Computed values

| Compound | Space group | System | Method | Remark | Result | experiment |
|---|---|---|---|---|---|---|
| monoclinic ScHf2Ir2PtSnBiTe | Cm | - | Meep, on r2SCAN with the gap of HSE06 | - | wire-grid polarisation extinction ratio for 365 nm light 63.3 dB; wire-grid transmission for the passed polarisation at 365 nm 57 % | - |
| monoclinic As2Se5 | Cc | - | r2SCAN+rVV10 | - | total magnetic moment per atom 0.00 μB/atom | - |
| trigonal MgSi7C7 | P3m1 | - | PBEsol | - | average volume per atom 10.8 Å³/atom | - |
| rhombohedral Ni4AlSi3 | R3 | - | r2SCAN | - | net transport spin polarization along the majority-spin direction 0.00 %; minimum plasma frequency over all directions 3.08 eV; intraband plasma frequency maximised over crystal directions 3.14 eV; ρλ product 23.4 10⁻¹⁶ Ω m²; best-axis resistivity scaling figure of merit ρ0 × λ 23.3 10⁻¹⁶ Ω m²; resistivity × electron MFP, worst axis 23.5 10⁻¹⁶ Ω m² | - |
| triclinic K2PrSbS4 | P-1 | - | r2SCAN+rVV10 | - | formation enthalpy -1.48 eV atom⁻¹ | - |
| rhombohedral Ba3Sn2O6 | R3c | - | HSE06 | - | average volume per atom 18.0 Å³/atom | - |
| ZnMoO4 | C2/m | - | r2SCAN | - | formation enthalpy -1.97 eV atom⁻¹ | ZnMoO4 (P-1): formation enthalpy = -1139.7 kJ/mol |
| hexagonal Sb2Te | P-3m1 | - | r2SCAN+rVV10, quasi-harmonic to first order | - | linear thermal expansivity α averaged from 300 K to 1000 K using the r2SCAN meta-GGA 14.7 ppm/K; (∂P/∂T)_V at 300 K (r2SCAN) 1.36 MPa/K; r2SCAN-calculated mean Grüneisen constant at 300 K 1.06; mean linear thermal expansivity at 300 K calculated with r2SCAN including London dispersion 14.7 ppm/K | - |
| cubic RbTaO3 | - | - | r2SCAN | - | formation enthalpy -2.83 eV atom⁻¹ | - |
| hexagonal WMoS4 | P-6 | - | HSE06 | - | calculated minimum vertical gap between the valence and conduction bands 1.85 eV | WMoS4 (alloy, P63/mmc): smallest direct gap = 1.92 eV (80 K, reflectance) |
| orthorhombic Ta2MoTcNi2B4(013) slab | Pmm2 | without spin polarization | r2SCAN | - | surface energy per unit area 3.41 J m⁻² | - |
| Ca2WO5 | Pna21 | (010) surface | r2SCAN+U | - | surface energy per unit area 0.78 J m⁻² | - |
| hexagonal Ti4C3S | P63/mmc | - | r2SCAN | - | total magnetic moment per atom 0.00 μB/atom | - |
| orthorhombic HgAs2 | Pna21 | temperature: 900, bands: hse06, carriers: electrons, doping: 19 | r2SCAN's bands fitted to HSE06's (with spin-orbit coupling) | - | HSE06+SOC band gap of the bands used 0.93 eV | - |
| orthorhombic MgB7 | Imma | - | HSE06 | - | calculated minimum vertical gap between the valence and conduction bands 2.47 eV | - |
| cubic RaNbO3(100) slab | Pm-3m | - | r2SCAN | - | surface energy per unit area 1.17 J m⁻² | - |
| tetragonal Ge5AsTe4 | I4/mmm | - | r2SCAN+rVV10 | - | net transport spin polarization along the majority-spin direction 0.00 %; root mean square Fermi velocity 7.23 10⁵ m/s; minimum plasma frequency over all directions 2.26 eV; ρλ product 17.5 10⁻¹⁶ Ω m²; best-axis resistivity scaling figure of merit ρ0 × λ 12.8 10⁻¹⁶ Ω m²; resistivity × electron MFP, worst axis 62.2 10⁻¹⁶ Ω m² | - |
| Sc2SiSe | Cmcm | - | r2SCAN, for the best-conducting or the mean polarisation | above a zero of ε1 at 1.69 eV that is too damped to count | energy of the first plasmon for the polarisation of highest conductivity or averaged over polarisations 17.71 eV | - |
| orthorhombic Be4SiO6 | C222 | - | r2SCAN | - | B0 184 GPa | - |
| tetragonal La2Zn3Al5 | P4mm | - | PBEsol | - | total magnetic moment per atom 0.00 μB/atom | - |
| rhombohedral W3C(0001) slab | R-3c | - | r2SCAN | - | work function φ 5.19 eV | - |
| orthorhombic Sn2TeSe | Pmc21 | temperature: 600, bands: hse06, carriers: electrons, doping: 19 | strained cells' stresses (r2SCAN+rVV10) | - | AMSET input longitudinal modulus 52 GPa | - |
| FeNi6Cu | Fm-3m | - | r2SCAN | - | B0 207 GPa | - |
| Ta2Co13Ni8B6 | Fm-3m | - | r2SCAN | - | calculated Eg 0.00 eV | - |